{"compound": "SiB6S4", "space_group": "P-3m1", "method": "r2SCAN", "theoretical density [g/cm^3]": 2.13, "cohesive energy (E_coh) [eV atom⁻¹]": 5.21}
{"compound": "LaPdBi", "space_group": "P4/nmm, tetragonal", "method": "r2SCAN+rVV10", "theoretical density [g/cm^3]": 9.38, "formation energy with respect to competing phases [meV per atom]": 112, "cohesive energy (E_coh) [eV atom⁻¹]": 4.72, "total DOS at the Fermi energy [per eV per atom]": 0.17}
{"compound": "CoSn2", "space_group": "I4/mcm", "system": "(110) surface, no spin", "method": "r2SCAN", "vacuum work function [eV]": 4.46}
{"compound": "ScGa2AlO6", "space_group": "R3, rhombohedral", "method": "HSE06", "computed electronic band gap [eV]": 5.99}
{"compound": "(110)-oriented Ra3SbO surface", "space_group": "Pm-3m, cubic", "method": "r2SCAN+rVV10", "surface energy [J m⁻²]": 0.33}
{"compound": "Ni13Bi3As12", "space_group": "R-3m, rhombohedral", "method": "r2SCAN", "total magnetic moment per atom [μB/atom]": 0.00}
{"compound": "Ga2Se2S", "space_group": "Cc, monoclinic", "method": "r2SCAN+rVV10", "theoretical density [g/cm^3]": 4.60, "formation energy with respect to competing phases [meV per atom]": 3, "cohesive energy (E_coh) [eV atom⁻¹]": 3.63}
{"compound": "GaHf2N3", "space_group": "P21/m", "method": "r2SCAN", "computed electronic band gap [eV]": 0.28}
{"compound": "(001)-oriented YBi2O4I surface", "space_group": "P4/mmm, tetragonal", "system": "against: water", "method": "r2SCAN+rVV10", "ionization potential (same functional as the slab calculation) [eV]": 6.77, "electron affinity calculated with the slab's functional [eV]": 4.88}
{"compound": "Ca2(PO4)Br", "space_group": "Pbcm, orthorhombic", "method": "r2SCAN", "cell volume per atom [Å³ per atom]": 14.8}
{"compound": "TlSbF6 (thallium hexafluoroantimonate)", "space_group": "R-3, rhombohedral", "method": "r2SCAN", "cell volume per atom [Å³ per atom]": 16.1}
{"compound": "WS2 grown at 1100 °C (anion share 0.8) with Ta at a doping level of 10^20.65 cm⁻³", "method": "Our DFT code (r2SCAN)", "log10 of the free hole concentration p in cm⁻³": 20.65, "dopant supersaturation [eV]": -0.131}
{"compound": "antifluorite K2Se", "space_group": "Fm-3m", "method": "r2SCAN+rVV10", "total magnetic moment per atom [μB/atom]": 0.00}
{"compound": "sulvanite Cu3NbTe4", "space_group": "P-43m", "method": "r2SCAN+D4", "formation enthalpy [eV atom⁻¹]": -0.33}
{"compound": "Si: silicon with 1 B and 1 Si added, structure 6dae46", "method": "Our DFT code (PBEsol)", "ΔE vs. initial structure [eV]": 0.00}
{"compound": "Pt3In/Rh(111) at +1.5% strain, 170 °C", "method": "VASP (RPBE)", "normalized first moment of the d-projected DOS [eV]": -2.31, "lowest second-layer exchange energy [eV]": 0.33, "adsorption energy of CO [eV]": -0.863, "ν_M–CO (atop) [cm-1]": 474, "θ_CO [ML]": 0.003}
{"compound": "(10-12)-oriented Gd2CuAuPb2 surface", "space_group": "P3m1, trigonal", "method": "RPBE", "RPBE ΔE_ads(*C) [eV]": 2.65}
{"compound": "RbNb(BO3)2", "space_group": "R-3m, rhombohedral", "method": "r2SCAN", "total magnetic moment per atom [μB/atom]": 0.00}
{"compound": "Cu2ZnGeO4", "space_group": "P2/m", "system": "no spin", "method": "HSE06+D3", "computed electronic band gap [eV]": 2.22}
{"compound": "BaHo3Ir3", "space_group": "P4/nmm", "system": "(001) surface", "method": "r2SCAN", "vacuum work function [eV]": 2.25}
{"compound": "Nd2NiIrC4", "space_group": "Pmm2, orthorhombic", "method": "r2SCAN", "cell volume per atom [Å³ per atom]": 13.9}
{"compound": "GaAs grown at 700 °C (anion share 0.5) with Mg at a doping level of 10^16.6 cm⁻³", "method": "HSE (33% exact exchange) defect energies with PBEsol corrections in mass action", "log10 of the free hole concentration p in cm⁻³": 16.59}
{"compound": "ZnAl2Se4", "space_group": "I-4", "method": "r2SCAN+rVV10", "cell volume per atom [Å³ per atom]": 23.8, "lab value": "volume = 23.58 Å³/atom (diffraction)"}
{"compound": "Ni3Sb", "space_group": "Pmmn, orthorhombic", "method": "PBEsol", "formation enthalpy [eV atom⁻¹]": -0.18, "lab value": "formation enthalpy = -75.3 kJ/mol (δ)"}